Simulation summary

| crystal | symmetry | system | functional | remark | result | experiment |
|---|---|---|---|---|---|---|
| monoclinic YScTaNbO<sub>8</sub> | P2, No. 3 | - | SevenNet-0 (machine-learned potential) | - | mean atomic volume 12.7 Å3/atom | - |
| orthorhombic HfZrTi<sub>2</sub>NbN<sub>5</sub> | Imm2, No. 44 | - | LDA | doubtful: it includes the strain energy of another functional's geometry | E<sub>f</sub> -1.97 eV atom⁻¹ | - |
| Zn2Ti3O8 | R-3m | - | RPBE | - | calculated band gap 2.02 eV | - |
| Sb<sub>2</sub>SeS<sub>2</sub> | - | sheet | PBE | - | alloy formation energy referenced to the corresponding Sb<sub>2</sub>S<sub>3</sub> and Sb<sub>2</sub>Se<sub>3</sub> sheets 2.064 meV per atom | - |
| orthorhombic TiNbSi<sub>4</sub> | F222, No. 22 | (110)-oriented surface, 8.3 Å film | PBE | - | E<sub>surf</sub> 2.35 J/m² | - |
| TiTaCo3Al3 | P-4m2 | neutral Ti-on-Ta antisite, 32-atom cell | PBEsol | - | near-Fermi-level density of states (DOS, window half-width ≈ 0.4 eV) 1.025 states/eV per atom; spin polarisation near the Fermi level -0.27 %; largest on-site spin moment 0.126 Bohr magnetons | - |
| trigonal WMo<sub>3</sub>S<sub>3</sub>Se<sub>5</sub> | P3m1, No. 156 | neutral missing S atom (site 3 of 3), 36-atom cell | r²SCAN+rVV10 | - | calculated E<sub>gap</sub> (HOMO-LUMO) 0.145 eV | - |
| orthorhombic Mo<sub>2</sub>SSe<sub>3</sub> | Imm2, No. 44 | neutral missing Mo atom (next to 4 S and 2 Se), 24-atom cell, from the pure elements | PET-OMat-S+D3(BJ) (machine-learned potential) | - | energy of formation 5.94 eV | - |
| monoclinic HfNbS<sub>4</sub> | P2/m, No. 10 | sheet, 3 layers | PBE+D3(BJ) | doubtful | near-Fermi-level density of states (DOS, window half-width ≈ 0.2 eV) 0.406 states/eV per atom | - |
| Mg2Zn | I4/mmm | - | PBE | - | E<sub>f</sub> -0.05 eV atom⁻¹ | - |
| rhombohedral CdB<sub>2</sub>HfO<sub>6</sub> | R-3, No. 148 | Bi dopant on a Cd site, 1 in 4 | PBEsol | - | a-axis length 4.945 Å; c-axis lattice parameter 15.88 Å; mean distance between the dopant and its 6 nearest neighbours 2.408 Å; volume change per atom 3.926 % | - |
| trigonal Ti<sub>2</sub>CrMo<sub>3</sub>N<sub>6</sub> | P-31m, No. 162 | - | PBE | - | calculated density 7.484 g cm⁻³; average nearest-neighbor distance 2.116 Å; a-axis length 4.916 Å; c-axis lattice parameter 5.508 Å; mean separation ⟨d⟩ between chromium and its 6 closest neighbors 2.091 Å; mean separation ⟨d⟩ between titanium and its 6 closest neighbors 2.107 Å | - |
| monoclinic WMoS<sub>2</sub>Se<sub>2</sub> | Pm, No. 6 | - | PET-OMAD-S+D3(BJ) (machine-learned potential) | - | lowest q = 0 optical phonon frequency ν<sub>opt</sub> (minus sign if imaginary) 31.21 1/cm | - |
| rhombohedral TlYS<sub>2</sub> | R-3m, No. 166 | (11-20)-oriented surface, 4.0 Å film | HSE06@PBE | - | calculated E<sub>g</sub>^dir 3.366 eV | - |
| monoclinic Ni<sub>2</sub>GeSi | P2<sub>1</sub>/m, No. 11 | (010)-oriented surface, 10.1 Å film | LDA | - | electron work function 4.73 eV | - |
| ε-Cu3Sn | Pmmn | - | PBEsol | - | a-axis length 4.271 Å; cell length b 5.441 Å; c-axis lattice parameter 4.770 Å; calculated density 9.269 g cm⁻³; average nearest-neighbor distance 2.598 Å; shortest interatomic distance d<sub>min</sub> 2.566 Å | a = 4.32, b = 5.49, c = 4.74 Å (diffraction, on the paper's own axes), density 8.9 g/cm³ (orthorhombic Cu3Ti type) |